Simulation summary

When BiBrS (Pnma) is measured, the formation enthalpy is -168 kJ/mol, or -0.581 eV per atom (give or take 0.02, at 298 K, from decomposition pressures). Within HSE06+D3, demicheleite-(Br) (BiBrS) is found to have an energy of formation of -0.62 eV/atom. tetragonal BaO2 (space group I4/mmm) was studied in RPBE, where its computed band gap equals 2.53 eV. In the lab, AlC3Ta4 (P63/mmc) shows a highest zone-centre phonon of 685 cm⁻¹ (α, highest Raman-active mode, E1g, Raman spectroscopy). Within BLYP, AlC₃Ta₄ MAX phase (remark: without LO-TO splitting) is found to have a top optical phonon of 668 cm-1. Within HSEsol, alunite (Al₃H₆KO₁₄S₂) is found to have a computed least direct gap of 8.33 eV. Experimentally, B2S3 (P21/c) has a volume of 20.04 Å³/atom (diffraction). Within PET-OMATPES (a learned potential that was trained on r²SCAN), at its own relaxed structure and not DFT's, monoclinic B₂S₃ (space group P2₁/c, monoclinic) is found to have a volume of 21.1 Å³/atom. When BrCuSe3 (phase not stated) is measured, the optical gap is 2.0 eV (single crystal, 298 K, approximate value, spectral reflectance). Within DFT (PBE), BrCuSe₃ (space group Pmna, orthorhombic) is found to have a computed band gap of 1.05 eV. In the lab, La3S4 (I-43d) shows a formation enthalpy of -401 kcal/mol, or -2.48 eV/atom (298 K). Within revTPSS, La3S4 (space group I-43d) is found to have an energy of formation of -2.29 eV/atom. Experimentally, Br8Nb3 (R-3m) has a volume of 25.64 Å³/atom (diffraction). β-Br₈Nb₃ was studied in optB88-vdW, where its volume equals 26.0 Å³/atom. Ba3V2O8 (space group R-3m) was studied in DFT (PBE) (remark: the highest of several in any direction), where its LO phonon at Γ equals 902 cm⁻¹. In experiments on CaMg2 (P63/mmc), the volume is 28.74 Å³/atom (293 K, diffraction). CaMg2 (space group P63/mmc) was studied in DFT (PBEsol), where its volume equals 27.6 Å³/atom. As measured, Al2MnO4 (Fd-3m) has an ordered moment of 3.3 μB (spinel, for Mn, neutron diffraction). Al₂MnO₄ spinel was studied in DFT-LDA, where its spin moment of Mn equals 3.73 μB. Experimentally, BiCuOSe (P4/nmm) has a = 3.921, c = 8.913 Å (ZrCuSiAs-type tetragonal, powder, XRD refinement). Within BEEF-vdW, BiCuOSe (space group P4/nmm) is found to have a lattice constant a of 3.985 Å and a lattice constant c of 9.197 Å. As measured, CdGeP2 (I-42d) has a band gap of 1.72 eV. chalcopyrite CdGeP₂ (single point on the r2SCAN geometry) was studied in G0W0 and the Wannier-Mott model, for the lowest exciton, which may be dark or indirect (remark: with the binding by the Wannier–Mott model), where its computed optical gap equals 1.64 eV. Within B3LYP, Nd3Ga3Ge2O10S3 (space group P-62c) (on the r2SCAN structure) (remark: 4f levels left out) is found to have a computed band gap of 4.90 eV. Experimentally, Sc (P63/mmc) has a = 3.309, c = 5.273 Å. α-Sc was studied in HSE06+D3, where its lattice constant a equals 3.228 Å and its lattice constant c equals 5.229 Å. Within LAK, eta-Ni₃Ti (space group P6₃/mmc, hexagonal) is found to have a bulk modulus of 197 GPa. Experimentally, AgInO2 (R-3m) has a = 3.276, c = 18.875 Å (3-layer polytype, powder X-ray diffraction). Within hybrid DFT (HSE06), 3R-AgInO₂ is found to have a lattice constant a of 3.296 Å and a lattice constant c of 18.886 Å. O₄SeTl₂ (space group Pnma, orthorhombic) was studied in DFT (r2SCAN), where its bulk modulus equals 24 GPa. C15 HfV2 (space group Fd-3m) was studied in MS2, where its spin moment of V equals 0.47 μB. Experiment gives HgIn2Se4 (I-4) a band gap of 1.58 eV (experimental column of Table 2). Within CAM-B3LYP, defect chalcopyrite HgIn₂Se₄ (structure from r2SCAN with the rVV10 vdW correction) is found to have a computed band gap of 3.76 eV. When Si2Ti (Fddd) is measured, the formation enthalpy is -170 kJ/mol (give or take 0.029, by high-temperature calorimetry). Within OFR2, C54 Si₂Ti (space group Fddd, orthorhombic) is found to have an energy of formation of -0.52 eV/atom. Within r²SCAN+D3, CdI2-type Cl₂Ti (space group P3̄m1, trigonal) is found to have a spin moment of Ti of 1.41 μB. Experiment gives SbY (Fm-3m) a = 6.165 Å (diffraction). rocksalt SbY was studied in DFT-LDA, where its lattice constant a equals 6.060 Å. Within r²SCAN+rVV10, Ge₃La₅ (space group P6₃/mcm, hexagonal) is found to have an energy of formation of -0.82 eV/atom. In experiments on CSi (F-43m), the static permittivity is 10 (3C). 3C-CSi (space group F4̄3m, cubic) was studied in PBE0, where its static permittivity equals 9.5. forsterite (Mg2SiO4) (space group Pnma) was studied in rev-vdW-DF2, where its elastic constant C33 equals 312 GPa, its elastic constant C44 equals 77.6 GPa and its elastic constant C66 equals 65.0 GPa. As measured, FeNdO3 (Pnma) has a formation enthalpy of -1360 kJ/mol (compiled experimental thermochemistry). Within vdW-DF2, FeNdO₃ perovskite is found to have an energy of formation of -2.67 eV/atom. F₆GdK₃ (space group P2₁/c, monoclinic) was studied in revPBE, where its net moment equals 0.70 μB/atom. In experiments on AlCV2 (P63/mmc), a = 2.918 Å (powder, X-ray diffraction). 211 MAX phase AlCV₂ was studied in vdW-DF-cx, where its lattice constant a equals 2.884 Å and its lattice constant c equals 13.062 Å. As measured, Gd (P63/mmc) has a saturation moment per atom of 7.56 μB (extrapolated to 0 K). Within r²SCANh, hcp Gd (space group P63/mmc) is found to have a net moment of 7.97 μB/atom. Measurements on Ba2EuO6Sb (Fm-3m) find a = 8.489 Å (diffraction). double perovskite Ba₂EuO₆Sb was studied in PBE+D3, where its lattice constant a equals 8.534 Å. Experiment gives ZnTe (F-43m) a highest zone-centre phonon of 177 cm⁻¹ (zinc blende, single crystal, 300 K, off-resonance Raman). ZnTe (space group F-43m) was studied in PET-OMat, harmonic, on a structure that the potential relaxed and DFT didn't (remark: without LO-TO splitting), where its top optical phonon equals 167 cm-1.